Computed values

[SevenNet-l3i5 (machine-learned potential)] Co3PtSi4 (R3): arithmetic mean of the Voigt and Reuss shear moduli = 48.30 GPa, E_Hill = 135.4 GPa, elastic stiffness constant C11 = 303.2 GPa, elastic stiffness constant C12 = 189.8 GPa, elastic stiffness constant C13 = 189.0 GPa, elastic stiffness constant C33 = 311.7 GPa
[DFT (PBEsol)] Hg4SeTe3 (R-3m): arithmetic mean of the Voigt and Reuss shear moduli = 22.77 GPa, E_Hill = 61.71 GPa, elastic stiffness constant C33 = 90.51 GPa, elastic stiffness constant C44 = 33.87 GPa, S-wave velocity of the polycrystalline material = 1.503 km s⁻¹, elastic Debye temperature θD = 169.8 K
[SevenNet-0 (machine-learned potential)] Ba2HfPbO6 (P4/mmm): arithmetic mean of the Voigt and Reuss shear moduli = 76.77 GPa, E_Hill = 190.9 GPa, VRH Poisson's ratio = 0.243, isotropic aggregate VP = 5.301 km s⁻¹, S-wave velocity of the polycrystalline material = 3.087 km s⁻¹, elastic Debye temperature θD = 408.1 K
[PET-OMAD-S (machine-learned potential)] Mg2YCSb (P4/mmm): arithmetic mean of the Voigt and Reuss shear moduli = 61.27 GPa, E_Hill = 145.9 GPa, VRH Poisson's ratio = 0.191, isotropic aggregate VP = 5.857 km s⁻¹, S-wave velocity of the polycrystalline material = 3.620 km s⁻¹, elastic Debye temperature θD = 443.4 K
[MACE-MPA-0 (machine-learned potential)] Ge5Si9 (R3m): arithmetic mean of the Voigt and Reuss shear moduli = 45.71 GPa, E_Hill = 115.3 GPa, elastic stiffness constant C11 = 152.1 GPa, elastic stiffness constant C12 = 51.18 GPa, elastic stiffness constant C13 = 39.81 GPa, elastic stiffness constant C33 = 159.7 GPa
[optB86b-vdW] AlP (aluminum phosphide) (F-43m), fixed AlAs cell: arithmetic mean of the Voigt and Reuss shear moduli = 43.52 GPa, E_Hill = 101.0 GPa, elastic stiffness constant C11 = 92.83 GPa, elastic stiffness constant C12 = 27.83 GPa, elastic stiffness constant C44 = 52.92 GPa
[PET-OMat-S (machine-learned potential)] GaAlSb2 (R3m): arithmetic mean of the Voigt and Reuss shear moduli = 29.05 GPa, E_Hill = 72.51 GPa, elastic stiffness constant C11 = 91.70 GPa, elastic stiffness constant C12 = 28.60 GPa, elastic stiffness constant C13 = 23.31 GPa, elastic stiffness constant C33 = 97.65 GPa
[DFT (PBEsol)] wurtzite SiGe (P63mc): arithmetic mean of the Voigt and Reuss shear moduli = 56.92 GPa, E_Hill = 138.4 GPa, relative energy vs. the P3m1 polymorph = 6.82 meV per atom
[DFT (r2SCAN)] InGa2Sb3 (P3m1): arithmetic mean of the Voigt and Reuss shear moduli = 28.15 GPa, E_Hill = 70.87 GPa, elastic stiffness constant C11 = 89.56 GPa, elastic stiffness constant C12 = 30.54 GPa, elastic stiffness constant C13 = 25.77 GPa, elastic stiffness constant C33 = 97.79 GPa
[PET-OMat-S (machine-learned potential)] LaRhGa3 (I4mm): arithmetic mean of the Voigt and Reuss shear moduli = 23.35 GPa, E_Hill = 63.67 GPa, elastic stiffness constant C11 = 110.3 GPa, elastic stiffness constant C12 = 45.37 GPa, elastic stiffness constant C13 = 69.09 GPa, elastic stiffness constant C33 = 123.3 GPa
[SevenNet-0 (machine-learned potential)] zinc-blende titanium carbide (F-43m): arithmetic mean of the Voigt and Reuss shear moduli = 10.39 GPa, E_Hill = 30.52 GPa, elastic stiffness constant C11 = 192.4 GPa, elastic stiffness constant C12 = 150.9 GPa, elastic stiffness constant C44 = 6.27 GPa, VRH Poisson's ratio = 0.469; vs expt.: TiC (Fm-3m): shear modulus = 182 GPa (isotropic average of measured elastic constants), Young's modulus = 462 GPa (298 K), Poisson's ratio = 0.17 (sound velocity)
[SevenNet-0 (machine-learned potential)] NaCu3O2 (R-3m): arithmetic mean of the Voigt and Reuss shear moduli = 3.49 GPa, E_Hill = 10.31 GPa, elastic stiffness constant C11 = 81.32 GPa, elastic stiffness constant C12 = 77.59 GPa, elastic stiffness constant C13 = 61.82 GPa, elastic stiffness constant C33 = 70.37 GPa
[revPBE+D3(BJ)] w-boron nitride (P63mc): arithmetic mean of the Voigt and Reuss shear moduli = 404.4 GPa, E_Hill = 898.8 GPa, elastic stiffness constant C11 = 970.9 GPa, elastic stiffness constant C12 = 130.6 GPa, elastic stiffness constant C13 = 48.48 GPa; vs expt.: BN (phase not stated): Young's modulus = 83 GPa (ceramic, hot pressed, about 5% porosity); BN (zincblende, F-43m): shear modulus = 410 GPa (ceramic, resonance ultrasound spectroscopy with micromechanics correction)
[PET-OMat-S+D3(BJ) (machine-learned potential)] LiYNCl (R3m): arithmetic mean of the Voigt and Reuss shear moduli = 27.94 GPa, E_Hill = 72.36 GPa, elastic stiffness constant C11 = 131.2 GPa, elastic stiffness constant C12 = 65.26 GPa, elastic stiffness constant C13 = 20.80 GPa, elastic stiffness constant C33 = 83.59 GPa
[MACE-MPA-0 (machine-learned potential)] Al2Ru (Fm-3m): arithmetic mean of the Voigt and Reuss shear moduli = 31.77 GPa, E_Hill = 87.83 GPa, elastic stiffness constant C11 = 149.6 GPa, elastic stiffness constant C12 = 111.5 GPa, elastic stiffness constant C44 = 44.79 GPa, VRH Poisson's ratio = 0.382
[PET-OMat-S (machine-learned potential)] RuCoPd2Si8 (P2/m) (remark: doubtful: it relaxed to a cell whose proportions differ from the given one's by over 8%): arithmetic mean of the Voigt and Reuss shear moduli = 38.24 GPa, E_Hill = 105.1 GPa, VRH Poisson's ratio = 0.374, isotropic aggregate VP = 5.894 km s⁻¹, S-wave velocity of the polycrystalline material = 2.641 km s⁻¹, elastic Debye temperature θD = 359.0 K
[GFN1-xTB (tight binding)] wurtzite AlAs (P63mc): arithmetic mean of the Voigt and Reuss shear moduli = 27.42 GPa, E_Hill = 72.36 GPa, relative energy vs. the Pa-3 polymorph = -17.77 meV per atom, VRH Poisson's ratio = 0.320, Vickers hardness (empirical model) = 4.140 GPa, isotropic aggregate VP = 5.150 km s⁻¹; vs expt.: AlAs (F-43m): shear modulus = 44 GPa, Young's modulus = 116 GPa, Knoop hardness = 5 GPa, longitudinal speed of sound = 5.7 km/s (approximate, derived from GaAs/AlAs superlattice line frequencies with elastic model, along growth axis, Raman folded acoustic phonons); AlAs (zincblende, F-43m): Poisson's ratio = 0.3
[DFT (PBEsol)] BaCa2F6 (P-3m1): arithmetic mean of the Voigt and Reuss shear moduli = 29.23 GPa, E_Hill = 77.51 GPa, elastic stiffness constant C11 = 103.5 GPa, elastic stiffness constant C12 = 58.04 GPa, elastic stiffness constant C13 = 56.04 GPa
[MACE-MPA-0 (machine-learned potential)] Cr3TiN (R-3m) (remark: doubtful): arithmetic mean of the Voigt and Reuss shear moduli = 55.19 GPa, E_Hill = 152.3 GPa, highest zone-center phonon frequency of the computed cell = 605.0 cm⁻¹, VRH Poisson's ratio = 0.380, isotropic aggregate VP = 6.706 km s⁻¹, S-wave velocity of the polycrystalline material = 2.954 km s⁻¹
[PET-OMat-S (machine-learned potential)] TaV3O8 (Pmmm): arithmetic mean of the Voigt and Reuss shear moduli = 94.41 GPa, E_Hill = 247.7 GPa
[MACE-MPA-0 (machine-learned potential)] cubic zirconium oxysulfide: arithmetic mean of the Voigt and Reuss shear moduli = 51.82 GPa, E_Hill = 138.4 GPa, elastic stiffness constant C11 = 204.2 GPa, elastic stiffness constant C12 = 108.3 GPa, elastic stiffness constant C44 = 54.59 GPa, VRH Poisson's ratio = 0.336
[PET-MAD-S 1.6 (machine-learned potential)] LiAlTaP3 (Ama2): arithmetic mean of the Voigt and Reuss shear moduli = 21.31 GPa, E_Hill = 57.10 GPa
[PET-OMAD-S+D3(BJ) (machine-learned potential)] Al5As3Sb2 (C2): arithmetic mean of the Voigt and Reuss shear moduli = 33.24 GPa, E_Hill = 85.08 GPa
[PET-OMat-S (machine-learned potential)] CoPdSi4 (P4/mmm): arithmetic mean of the Voigt and Reuss shear moduli = 43.04 GPa, E_Hill = 116.5 GPa, elastic stiffness constant C11 = 206.1 GPa, elastic stiffness constant C12 = 81.47 GPa, elastic stiffness constant C13 = 111.4 GPa, elastic stiffness constant C33 = 171.3 GPa